DFT results

When ClCs (Pm-3m) is measured, the highest zone-centre phonon is 101 cm⁻¹ (film, far-infrared transmission). We ran DFT (PBE) on B2 ClCs (remark: without LO-TO splitting) and found that its highest Γ-point phonon frequency is 75 1/cm. When alpha-Cl₂Mg (space group R-3m, no. 166) (at p = 1 GPa) is calculated with BLYP+D3(BJ) (remark: without LO-TO splitting), the highest Γ-point phonon frequency is 369 1/cm. Experiment gives unstrained AsB (zinc blende, F-43m) a highest zone-centre phonon of 698 cm⁻¹ (single crystal, 294 K, Raman spectroscopy). When AsB (space group P6₃/mmc, no. 194) ([11-20] axis strained by +4.5%, remaining dimensions unchanged) is calculated with GFN1-xTB (tight binding) (remark: without LO-TO splitting), the highest Γ-point phonon frequency is 773 1/cm. In experiments on NSc (Fm-3m), the highest zone-centre phonon is 340.7 cm⁻¹ (film, spectroscopic ellipsometry). When rocksalt NSc (uniaxial strain ε = +2.4% along [110]) is calculated with DFT (PBEsol) (remark: without LO-TO splitting), the highest Γ-point phonon frequency is 326 1/cm. When WC-type NNb (space group P-6m2, no. 187) (uniaxial strain ε = +1% along [1-100]) is calculated with DFT (PBEsol) (remark: without LO-TO splitting), the highest Γ-point phonon frequency is 543 1/cm. When Ge₃Sn (space group P3m1, no. 156) (shear strain of +3% between the [1-100] and [11-20] directions) is calculated with GFN1-xTB (tight binding) (remark: without LO-TO splitting), the highest Γ-point phonon frequency is 242 1/cm. When BaSi2 (orthorhombic, Pnma) is measured, the highest zone-centre phonon is 486 cm⁻¹ (film, Raman microscopy). When trigonal BaSi₂ ((0001)-plane biaxial strain: -1.5%) is calculated with r2SCAN meta-GGA (remark: without LO-TO splitting), the highest Γ-point phonon frequency is 428 1/cm. In the lab, Ga2MgO4 (alloy, Fd-3m) at ambient pressure shows a highest zone-centre phonon of 752.2 cm⁻¹ (Raman). We ran DFT (PBEsol) on spinel Ga₂MgO₄ (at p = 1.5 GPa) (remark: without LO-TO splitting) and found that its highest Γ-point phonon frequency is 691 1/cm. We ran DFT (PBE) on Cd₂Mg₂S₃Se (space group Cmmm, no. 65) ((010)-plane biaxial strain: -2%) (remark: without LO-TO splitting) and found that its highest Γ-point phonon frequency is 304 1/cm. When NiPtRu₂Si₄ (space group Pm, no. 6) is calculated with MACE-MPA-0 (machine-learned potential) (remark: without LO-TO splitting), the highest Γ-point phonon frequency is 404 1/cm. In experiments on SiO2 (P41212) at ambient pressure, the highest zone-centre phonon is 1196 cm⁻¹ (powder, infrared spectroscopy). We ran Vashishta (force field) on α-cristobalite SiO2 (space group P41212) (at 1.5 GPa) (remark: without LO-TO splitting) and found that its highest Γ-point phonon frequency is 619 1/cm. We ran PET-OMat-S (machine-learned potential) on C₂WZr (space group P-6m2, no. 187) ((0001)-plane biaxial strain: -2%) (remark: without LO-TO splitting) and found that its highest Γ-point phonon frequency is 739 1/cm. When GeS₂Sb₂Te₂ (space group R3m, no. 160) ((0001)-plane biaxial strain: +3%) is calculated with rVV10 (remark: without LO-TO splitting), the highest Γ-point phonon frequency is 208 1/cm. We ran DFT (PBEsol) on a 2D slab of Al₂SSe (remark: without LO-TO splitting) and found that its highest Γ-point phonon frequency is 475 1/cm. When LiZnPS4 (space group I-4) (at 2 GPa) is calculated with DFT (PBE) (remark: without LO-TO splitting), the highest Γ-point phonon frequency is 541 1/cm. We ran DFT (PBEsol) on O₆ScSr₂Ta (space group C2/c, no. 15) (under biaxial strain of +1.5% in the (001) plane, other dimensions fixed) (remark: without LO-TO splitting) and found that its highest Γ-point phonon frequency is 798 1/cm. In the lab, unstrained La2O3 (P-3m1) shows a highest zone-centre phonon of 408 cm⁻¹ (single crystal, Raman spectroscopy). We ran PET-OMAD-S (machine-learned potential) on hexagonal La₂O₃ (space group P-3m1, no. 164) (shear strain of +6.75% between the [1-100] and [11-20] directions) (remark: without LO-TO splitting) and found that its highest Γ-point phonon frequency is 358 1/cm. We ran MACE-MPA-0 (machine-learned potential) on InN₆Sc₅ (space group P2/m, no. 10) (uniaxial strain ε = +1% along [010]) (remark: without LO-TO splitting) and found that its highest Γ-point phonon frequency is 621 1/cm. In experiments on GaN (P63mc) at ambient pressure, the highest zone-centre phonon is 692 cm⁻¹ (300 K, inelastic x-ray scattering). We ran Tersoff (force field) on wurtzite GaN (at p = 7.5 GPa) (remark: without LO-TO splitting) and found that its highest Γ-point phonon frequency is 827 1/cm. We ran SevenNet-0 (machine-learned potential) on Mg₂N₄SiSn (space group I-4, no. 82) (remark: without LO-TO splitting) and found that its highest Γ-point phonon frequency is 771 1/cm. When AlBa₂O₆Ta (space group Fm-3m, no. 225) is calculated with AM05 (remark: without LO-TO splitting), the highest Γ-point phonon frequency is 776 1/cm. When NbSi₄Ti (space group F222, no. 22) is calculated with PET-OMat-S (machine-learned potential) (remark: without LO-TO splitting), the highest Γ-point phonon frequency is 415 1/cm. When Pb5STe4 (space group I4/mmm) is calculated with GFN1-xTB (tight binding) (remark: without LO-TO splitting), the highest Γ-point phonon frequency is 263 1/cm. When MoNi₆Si₆ (space group P6/mmm, no. 191) ((0001)-plane biaxial strain: -1.2%) is calculated with MACE-MPA-0 (machine-learned potential) (remark: without LO-TO splitting), the highest Γ-point phonon frequency is 462 1/cm.